Simulation summary

Calculations on hexagonal Mo3Rh2Co (P-6m2, no. 187) (at 4 GPa) with PET-OMat-S (machine-learned potential) (remark: without LO-TO splitting) yield an ω_max(Γ) of 252 cm^-1. Calculations on wolframite-type GaTaO4 (P2/c) (+1.2% biaxial strain in the (001) plane) with HSE (remark: without LO-TO splitting) yield an ω_max(Γ) of 836 cm^-1. With r²SCAN, we obtain for SrAuSb (P63/mmc) (remark: without LO-TO splitting) an ω_max(Γ) of 148 cm^-1. Calculations on Cs2Li3At5 (C2/m) (+3.6% biaxial strain in the (100) plane) with PET-MAD-S 1.6 (machine-learned potential) (remark: without LO-TO splitting) yield an ω_max(Γ) of 273 cm^-1. With rVV10, we obtain for VMo2TaS8 (Pmm2) (+3% shear strain between [010] and [100]) (remark: without LO-TO splitting) an ω_max(Γ) of 404 cm^-1. Calculations on rhombohedral NaRhCl6 (R-3, no. 148) with WC (remark: without LO-TO splitting) yield an ω_max(Γ) of 337 cm^-1. With GGA-PBEsol, we obtain for tetragonal YAu2Si2 (I4/mmm, no. 139) (remark: without LO-TO splitting) an ω_max(Γ) of 493 cm^-1. With SOGGA, we obtain for rhombohedral ordered HgS0.2Se0.2Te0.6 (R3m, no. 160) (+1% uniaxial strain along [0001]) (remark: without LO-TO splitting) an ω_max(Γ) of 244 cm^-1. With HSE06+D3, we obtain for orthorhombic SrO4Br2 (Ccce, no. 68) (on the lattice of SrO4Cl2) (remark: without LO-TO splitting) an ω_max(Γ) of 800 cm^-1. Calculations on tetragonal PtNi2Co3 (P4/mmm, no. 123) (on the lattice of PtNi2Al3) with PET-OMat-S (machine-learned potential) (remark: without LO-TO splitting) yield an ω_max(Γ) of 204 cm^-1. With HSE06+D3, we obtain for hexagonal ordered GaTe0.5S0.5 (P63mc, no. 186) (+0.8% biaxial strain in the (0001) plane) (remark: without LO-TO splitting) an ω_max(Γ) of 311 cm^-1. Calculations on In5GaN6 (P31m) with r²SCAN (remark: without LO-TO splitting) yield an ω_max(Γ) of 620 cm^-1. With HSEsol, we obtain for orthorhombic molybdenum disilicide (Cmcm, no. 63) (remark: without LO-TO splitting) an ω_max(Γ) of 383 cm^-1. Experimentally, MoSi2 (I4/mmm) has a highest zone-centre phonon of 440 cm⁻¹ (Raman scattering). Calculations on tetragonal lithium thiophosphate (I-42m, no. 121) (on the lattice of Li3PSe4) with DFT-LDA (remark: without LO-TO splitting) yield an ω_max(Γ) of 505 cm^-1. With PET-OMat-S+D3(BJ) (machine-learned potential), we obtain for hexagonal BiCuO2 (P63/mmc, no. 194) (remark: without LO-TO splitting) an ω_max(Γ) of 674 cm^-1. Calculations on B11 TiAg (P4/nmm) with optB88-vdW (remark: without LO-TO splitting) yield an ω_max(Γ) of 293 cm^-1. With SOGGA, we obtain for rhombohedral BaLaTe2 (R-3m, no. 166) (remark: without LO-TO splitting) an ω_max(Γ) of 144 cm^-1. Calculations on orthorhombic V2Ni (Fmmm, no. 69) (+2% biaxial strain in the (010) plane) with r²SCAN (remark: without LO-TO splitting) yield an ω_max(Γ) of 278 cm^-1. With r²SCAN, we obtain for In2SnBi2 (C2/m) (remark: without LO-TO splitting) an ω_max(Γ) of 110 cm^-1. With GGA-PBEsol, we obtain for monoclinic AgZnInS3 (Cm, no. 8) (remark: without LO-TO splitting) an ω_max(Γ) of 344 cm^-1. With PBE0+SOC, we obtain for Ba2AgAuO4 (C2/m) (+1.12% shear strain between [100] and [001]) (remark: without LO-TO splitting) an ω_max(Γ) of 581 cm^-1. Calculations on rhombohedral tantalum disulfide (R-3m, no. 166) (-2.4% uniaxial strain along [1-100]) with rVV10 (remark: without LO-TO splitting) yield an ω_max(Γ) of 363 cm^-1. As measured, unstrained TaS2 (2H, P63/mmc) has a highest zone-centre phonon of 404 cm⁻¹ (single crystal, 300 K, Raman spectroscopy). With HSE, we obtain for tetragonal MgTiGa2 (P4/mmm, no. 123) (-0.8% uniaxial strain along [001]) (remark: without LO-TO splitting) an ω_max(Γ) of 328 cm^-1. Calculations on trigonal Cd3PbSTe3 (P3m1, no. 156) with PET-OMat-S+D3(BJ) (machine-learned potential) (remark: without LO-TO splitting) yield an ω_max(Γ) of 247 cm^-1. Calculations on Sr3AuN (Pm-3m) with HSE (remark: without LO-TO splitting) yield an ω_max(Γ) of 235 cm^-1. With PET-OMat-S (machine-learned potential), we obtain for hexagonal Zr5Ta (P-62m, no. 189) (remark: without LO-TO splitting) an ω_max(Γ) of 179 cm^-1. With PET-MAD-S 1.6 (machine-learned potential), we obtain for monoclinic Ba2CaNbO6 (C2/m, no. 12) (-3% uniaxial strain along [100]) (remark: without LO-TO splitting) an ω_max(Γ) of 762 cm^-1. Calculations on orthorhombic yttrium indium oxide (Pnma, no. 62) with CHGNet 0.3.0+D3(BJ) (machine-learned potential) (remark: without LO-TO splitting) yield an ω_max(Γ) of 585 cm^-1. Experimentally, YInO3 (P63cm) has a highest zone-centre phonon of 611 cm⁻¹ (powder, 295 K, Raman). With GGA-PBEsol, we obtain for IrPtAl2 (Fm-3m) (remark: without LO-TO splitting) an ω_max(Γ) of 322 cm^-1. With GGA-PBEsol, we obtain for cubic NbVW2 (F-43m, no. 216) (remark: without LO-TO splitting) an ω_max(Γ) of 276 cm^-1. With HISS, we obtain for rhombohedral KBa2O6At (R-3, no. 148) (remark: without LO-TO splitting) an ω_max(Γ) of 710 cm^-1. Calculations on HgCdC4N4S4 (I-4) (-1.5% uniaxial strain along [100]) with GGA-PBEsol (remark: doubtful: the cell isn't fully relaxed; without LO-TO splitting) yield an ω_max(Γ) of 2163 cm^-1. In experiments on unstrained HgCdC4N4S4 (I-4), the highest zone-centre phonon is 2120 cm⁻¹ (FTIR absorption).